Simulation summary

HSEsol run on PbLi₃ [Fm3̄m, cubic], at 3 gigapascals finished: volume = 16.4 Å³ per atom; vs measured: PbLi3 (Fm-3m) at ambient pressure: volume 18.69 Å³/atom (diffraction)
PBEsol run on Sn₂AlGaFe₄ [Pmmm, orthorhombic] finished: density = 8.857 g/cm³, mean distance to the nearest neighbour = 2.555 Å, lattice constant a = 2.998 Å, lattice constant b = 4.176 Å, lattice constant c = 8.348 Å, mean distance from the Fe site to its 8 nearest neighbours = 2.570 Å
r2SCAN run on GaHg₂CuTe₃S [Cm, monoclinic] (remark: doubtful: the gap is so narrow that the bands may be crossed or inverted) finished: calculated band gap = 0.07 eV
GAM run on Al₂InN₃ [Imm2, orthorhombic], ε_biax = +0.5% in the (010) plane finished: energy relative to the unstrained cell = 0.561 meV/atom, mean in-plane stress, positive in tension = 1.708 GPa
PBEsol run on Ag₃CuNa₂Cl₆ [C2, monoclinic], ε_biax = -3.6% in the (100) plane finished: lowest optical phonon at the zone centre (negative if imaginary) = 17.41 cm⁻¹
HSE06 run on Al₂GaN₃ [P4/nmm, tetragonal], ε_biax = +2.4% in the (110) plane finished: calculated band gap = 3.14 eV; vs measured: Al2GaN3 (alloy, P63mc): band gap 4.87 eV (film, optical transmittance and reflectance)
PET-MAD-S 1.6 (machine-learned potential) run on Rh₅V₃ [Amm2, orthorhombic] finished: volume = 13.5 Å³ per atom
SevenNet-0+D3(BJ) (machine-learned potential) run on CuSrO₆I [P312, trigonal], +0.75% axial strain in the [11̄00] direction finished: lowest optical phonon at the zone centre (negative if imaginary) = 109.3 cm⁻¹